A substitutional Si impurity at the Ge site (Si_Ge) in Zn2SnGeO6 in R3 (1 in every 4 substituted) was studied in DFT-PBE, where its cell parameter a equals 5.199 Å, its cell parameter along the c axis equals 13.69 Å, its doped-site bond distance d_avg, averaged over the 6 nearest neighbours equals 1.850 Å and its atomic volume change ΔΩ/Ω0 equals -1.442 %.
a (100)-oriented β-BaCu2S2 surface (7.7 Å thick) was studied in PET-MAD-S 1.6 (machine-learned potential), where its surface energy per unit area equals 0.8 J/m2.
Within DFT (r2SCAN), a neutral In vacancy in In in R-3m (27-atom cell) (remark: doubtful) is found to have a density of electronic states g(E) within roughly 0.4 eV on either side of the Fermi level of 0.458 states/eV per atom.
Within PBE+D3(BJ), a (11-20)-oriented Ga3SbAs2 surface in P3m1 (6.3 Å thick) (remark: doubtful: it includes the strain energy of another functional's geometry) is found to have a surface energy per unit area of 0.7 J/m2.
MgZnSe2 in P3m1 was studied in PET-OMat-S (machine-learned potential), where its cell volume per atom equals 25 Å³ per atom.
Ba2CaB2O6 in C2/m was studied in AM05 (remark: doubtful: it includes the strain energy of another functional's geometry), where its formation enthalpy equals -3.0 eV atom⁻¹.
W2Mo2S7Se in Cm was studied in HSEsol, where its computed widest DOS gap near the Fermi level EF equals 1.274 eV and its computed HOMO-LUMO energy gap ΔEHL equals 1.274 eV.
Within HSE06@PBE, a (100)-oriented Na5SrCaP3 surface in I-4m2 (9.9 Å thick) (remark: doubtful: the step to a band edge, which was taken from another method's bands, may not hold here) is found to have a VBM depth below vacuum of 2.8 eV.
Within MACE-MPA-0 (machine-learned potential), a neutral O vacancy (V_O) (4-fold site) in M'-YTaO4 (24-atom supercell, elemental reference states) is found to have a formation energy of 6.2 eV.
Within DFT-PBEsol, Cr2Tl in I4/mmm is found to have a formation enthalpy of 0.6 eV atom⁻¹.
NaCoOTe in R3m was studied in SevenNet-l3i5 (machine-learned potential), where its VRH shear modulus G equals 12.70 GPa, its Young's modulus E in the Hill approximation equals 35.25 GPa, its elastic stiffness coefficient c11 equals 97.74 GPa, its elastic stiffness coefficient c12 equals 79.48 GPa, its elastic stiffness coefficient c13 equals 38.12 GPa and its elastic stiffness coefficient c33 equals 43.99 GPa.
Within DFT-PBEsol, a sheet of HfNBr is found to have a VBM depth below vacuum of 6.2 eV.
Within DFT-PBEsol, a neutral Al vacancy (V_Al) in Ti4CdAlC2 in P-6m2 (32 atoms per supercell) is found to have an average outward movement of the atoms coordinating the defect site of 0.005 Å and a maximum host-atom displacement of 0.029 Å.
Within EAM (force field), AgAu in P4/mmm is found to have a VRH shear modulus G of 34.50 GPa, a Young's modulus E in the Hill approximation of 95.48 GPa and a ΔH_mix from the Fm-3m end members Ag and Au of 1.003 meV/atom.
Within DFT-PBEsol, a substitutional In impurity at the Sn site (In_Sn) in SrSnO3 in Imma (1 in every 6 substituted) is found to have a cell parameter a of 5.735 Å, a b of 8.103 Å, a cell parameter along the c axis of 5.801 Å, a doped-site bond distance d_avg, averaged over the 6 nearest neighbours of 2.134 Å and an atomic volume change ΔΩ/Ω0 of 1.389 %.
Within DFT-PBEsol, the (100) surface of monoclinic AlGaO3 in C2/m (5.9 Å film) is found to have a mean NN distance of 1.812 Å, a vertical distance between the film's topmost and bottommost nuclei of 3.976 Å and a shortest interatomic contact of 1.777 Å.
Within HSE06@PBE, a (0001)-oriented beta-Si3N4 surface in P6_3/m (7.3 Å thick) is found to have a computed band-gap energy of 3.3 eV. In the lab, bulk Si3N4 (amorphous) shows a band gap of 5.0 eV (stoichiometric).
A neutral Hf vacancy in HfZrO4 in P-4m2 (24-atom cell) was studied in DFT (LDA), where its total spin moment per cell equals 4 μB and its highest spin moment of any atom equals 0.596 μB.
Ba2SrSc2S6 in I4mm was studied in DFT (r2SCAN), where its computed band-gap energy equals 1.4 eV.
2H-SnS2 was studied in PET-OMat-S+D3(BJ) (machine-learned potential), where its cell volume per atom equals 23 Å³ per atom.
Li2ZnGe in F-43m was studied in DFT (r2SCAN), where its computed minimum direct band gap equals 0.983 eV.
A two-dimensional (2D) nanosheet of BiInSe3 in R3m (thickness 1 layer) was studied in PBE0@PBE, where its computed band-gap energy equals 2.4 eV. Experimentally, BiInSe3 (alloy, R-3m) has a band gap of 0.85 eV (film, optical).
Within HSE06@PBE, a (010)-oriented Al5GaSb6 surface in Cm (19.8 Å thick) is found to have an E_vac − E_CBM of 3.8 eV.
Within DFT-PBE, neutral Sr on the Cu site (Sr_Cu) in Sr2CuO3 in Immm (30 atoms per supercell) (remark: doubtful: the average over energy may be far from the value at the Fermi level itself, and can even change the other way) is found to have a density of electronic states g(E) within roughly 0.4 eV on either side of the Fermi level of 0.154 states/eV per atom.